First-principles data

Q: What does r²SCAN give for V3W6Mo2 (space group C2/m)?
A: The formation energy is -0.09 eV per atom.

Task: estimate the r²SCAN result for the (105) face of CoCu$_{2}$Ga$_{2}$ (space group I4/mmm).
Answer: work function 4.74 eV

Q: What does DD-r2SCANH with spin-orbit coupling give for YBiO$_{3}$ (space group P4/nmm)?
A: The computed band gap is 1.70 eV.
As measured, YBiO3 (defective fluorite-type cubic, Fm-3m) has a smallest direct gap of 3.6 eV (film, spectroscopic ellipsometry and optical transmission).

Task: estimate the r2SCAN+rVV10 result for Na3TaO4 (space group C2/c).
Answer: formation energy -2.55 eV per atom